First-principles data

With MACE-MPA-0 (machine-learned potential), we obtain for cubic indium mononitride (at 10 GPa) a volume of 15.0 Å^3/atom. Experimentally, InN (P63mc) at ambient pressure has a volume of 15.39 Å³/atom (diffraction).

With DFT (PBEsol), we obtain for Ag3Ni2Y3 (#189) (+1% biaxial strain in the (0001) plane) a volume of 19.7 Å^3/atom.

With SCAN+rVV10, we obtain for paratellurite (tellurium(IV) oxide) (+2% biaxial strain in the (001) plane) a volume of 14.9 Å^3/atom. In the lab, unstrained TeO2 (P41212) shows a volume of 14.70 Å³/atom (diffraction).

Calculations on Mg2Zn2STe3 (R3m) with DFT (PBEsol) yield a volume of 28.0 Å^3/atom.

Calculations on GaTi3Zr3Hf (#156) with r2SCAN meta-GGA yield a volume of 19.8 Å^3/atom.

Calculations on W7Mo2 (#164) with r2SCAN meta-GGA yield a volume of 15.9 Å^3/atom.

With PET-OMAD-S (machine-learned potential), we obtain for Y2InSc4As7 (#166) (at 4.5 GPa) a volume of 20.3 Å^3/atom.

Calculations on PtRh2Zr3 (#123) with HSE06 hybrid DFT yield a volume of 17.9 Å^3/atom.

Calculations on AlGa2B2P5 (#160) (R3m order with 43% unlike pairs) with PET-OMAD-S (machine-learned potential) yield a volume of 16.6 Å^3/atom.

With DFT (PBEsol), we obtain for Na2CdSiSeS3 (Cmc21) a volume of 21.1 Å^3/atom.

Calculations on PdCo4Fe (#191) with DFT (PBEsol) yield a volume of 11.4 Å^3/atom.

Calculations on LaSn2BiO6 (R-3) with PET-OMat-S (machine-learned potential) yield a volume of 17.6 Å^3/atom.

Calculations on Sc2HfZrRh12 (I4/mmm) with DFT (PBEsol) yield a volume of 14.7 Å^3/atom.

With HISS, we obtain for Ni8Zn (I4/mmm) (remark: doubtful: the cell isn't fully relaxed) a volume of 12.2 Å^3/atom.

With HSE06+D3, we obtain for C15H10O2 (#2) (at 4.5 GPa) a volume of 7.8 Å^3/atom. Experiment gives C15H10O2 (P-1) at ambient pressure a volume of 9.78 Å³/atom (296 K, diffraction).

With rVV10, we obtain for C4HN5 (#14) a volume of 12.2 Å^3/atom. As measured, it has a volume of 12.52 Å³/atom (110 K, diffraction).

With r2SCAN meta-GGA, we obtain for Au2AgCuBa4O8 (#139) (at 5 GPa) a volume of 16.5 Å^3/atom.

Calculations on ordered Cd0.2Hg0.6Mg0.2Te (#160) with HSE06 hybrid DFT yield a volume of 35.0 Å^3/atom.

Calculations on iodotrifluoromethane (#36) (+1.5% biaxial strain in the (010) plane) with SevenNet-0+D3(BJ) (machine-learned potential) yield a volume of 20.3 Å^3/atom.

With rVV10, we obtain for Bi3S4 (#166) (+1.6% biaxial strain in the (0001) plane) a volume of 27.4 Å^3/atom.

With AM05, we obtain for zinc gallium sulfide (#227) a volume of 18.4 Å^3/atom.

Calculations on ordered In0.25Ga0.75P0.5Sb0.5 (#35) with DFT (PBEsol) yield a volume of 25.5 Å^3/atom.

With DFT (PBEsol), we obtain for Rb2PuO2Cl4 (C2/m) (+2.4% biaxial strain in the (001) plane) a volume of 27.0 Å^3/atom. In the lab, unstrained Rb2PuO2Cl4 (C2/m) shows a volume of 26.12 Å³/atom (100 K, diffraction).

Calculations on Li2CaAg2As2 (R-3m) with r2SCAN meta-GGA yield a volume of 18.8 Å^3/atom.

Calculations on Zr5Al3 (I4/mcm) with EAM (force field) yield a volume of 21.5 Å^3/atom.

With r2SCAN+D3(BJ), we obtain for C10H7I2NO3S (#2) a volume of 13.1 Å^3/atom.

With r2SCAN meta-GGA, we obtain for NiBeMg5S8 (#71) a volume of 17.4 Å^3/atom.

With Stillinger-Weber (force field), we obtain for ordered CdSe0.25Te0.25S0.5 (#38) (+0.8% biaxial strain in the (100) plane) a volume of 27.9 Å^3/atom.

Calculations on ZrPd6Ga (Amm2) (+1.5% biaxial strain in the (001) plane) with DFT (PBEsol) yield a volume of 15.3 Å^3/atom.

With HSE06 hybrid DFT, we obtain for CoLiC4O4 (#215) (at 2 GPa) a volume of 16.4 Å^3/atom.

Calculations on Mg3SiO (#74) with r2SCAN meta-GGA yield a volume of 14.6 Å^3/atom.

Calculations on HfKRbCl6 (#82) with r2SCAN meta-GGA yield a volume of 29.0 Å^3/atom.